Simulation summary

B₇NAs₆ (space group R3); r2SCAN+D3(BJ)-ATM; average volume per atom: 12.2 Å^3/atom
Al6P3AsSb2 (space group P3m1); r2SCAN; average volume per atom: 23.7 Å^3/atom
YAuTe₂ (space group R-3m); PET-OMat-S (machine-learned potential); average volume per atom: 38.1 Å^3/atom
Rb₂MoCl₄Br₂ (space group I4/mmm); HISS; average volume per atom: 31.0 Å^3/atom
MgSn₂S₃ (space group Immm); PBEsol; average volume per atom: 21.9 Å^3/atom
ordered W₀.₅Mo₀.₅N (space group P3m1); r2SCAN; average volume per atom: 11.8 Å^3/atom
ZrTiRu2N4 (space group Pmmm); SevenNet-l3i5 (machine-learned potential); average volume per atom: 10.6 Å^3/atom
zinc-blende indium(III) nitride, (001) plane strained biaxially by -1.2%; LDA; average volume per atom: 14.9 Å^3/atom [measured: unstrained InN (P63mc): volume 15.39 Å³/atom (diffraction)]
LaPtI (space group P-3m1), (0001) plane strained biaxially by +0.75%; rev-vdW-DF2; average volume per atom: 33.3 Å^3/atom
Rb₂NaAlF₆ (space group P-3m1); HSE06; average volume per atom: 18.1 Å^3/atom
3R-silver indium oxide; PET-OMat-S (machine-learned potential); average volume per atom: 15.4 Å^3/atom [measured: volume 14.63 Å³/atom (diffraction)]
dititanium nitride (space group R-3m), at p = 8 GPa; LDA; average volume per atom: 11.5 Å^3/atom [measured: Ti2N (I41/amd) at ambient pressure: volume 12.58 Å³/atom (diffraction)]
Lu₂SbTe (space group P4/mmm); OFR2; average volume per atom: 26.8 Å^3/atom
ordered Y₂In₀.₅Al₀.₅ (space group P-6m2); TM; average volume per atom: 26.9 Å^3/atom
ThSe₂Cl₂ (space group C2/m), (001) plane strained biaxially by +1.5%; HSE06+D3(BJ); average volume per atom: 28.5 Å^3/atom
Co₂IrSi₃ (space group P4/mmm); LDA; average volume per atom: 11.2 Å^3/atom
Ta₄CSb₂P (space group P-3m1); LAK; average volume per atom: 17.8 Å^3/atom
LaCu₄Pd (space group F-43m); revTPSS; average volume per atom: 15.0 Å^3/atom
SrAu₂AgZn₂ (space group P-3m1); MACE-MPA-0 (machine-learned potential); average volume per atom: 21.4 Å^3/atom
V₈Pd (space group I4/mmm), at p = 4.5 GPa; PET-OMAD-S (machine-learned potential); average volume per atom: 12.8 Å^3/atom
La₂TaNb₃Ru₄ (space group C222); r2SCAN; average volume per atom: 20.9 Å^3/atom
Hg2Zn3S2Te3 (space group Imm2); r2SCAN; average volume per atom: 27.2 Å^3/atom
SrHgO₂ (space group P6₃/mmc); r2SCAN; average volume per atom: 20.2 Å^3/atom [measured: SrHgO2 (P3221): volume 20.14 Å³/atom (diffraction)]
NaBrF2 (space group P63/mmc), at 12 GPa; PET-OMAD-S (machine-learned potential); average volume per atom: 14.1 Å^3/atom
LaAs₂O₄I (space group P4/mmm); HSE06; average volume per atom: 16.4 Å^3/atom
YCu₄Ag (space group F-43m); r2SCAN+D3(BJ); average volume per atom: 14.5 Å^3/atom
sodium trichlorostannate (space group R3c); vdW-DF; average volume per atom: 30.1 Å^3/atom
MgZnSiO₄ (space group Cmc2₁); SevenNet-0+D3(BJ) (machine-learned potential); average volume per atom: 8.9 Å^3/atom
MgCu₂SiTe₃Se (space group Cm); r2SCAN0; average volume per atom: 26.2 Å^3/atom
ordered In₀.₂₅Ga₀.₇₅As (space group R3m); PET-OMat-S (machine-learned potential); average volume per atom: 25.3 Å^3/atom
GaAl₄As₄Sb (space group Imm2); r2SCAN; average volume per atom: 24.1 Å^3/atom
trigonal elemental selenium (space group P3₁21), at p = 4 GPa; LDA; average volume per atom: 21.0 Å^3/atom [measured: Se (P3121) at ambient pressure: volume 26.10 Å³/atom (diffraction)]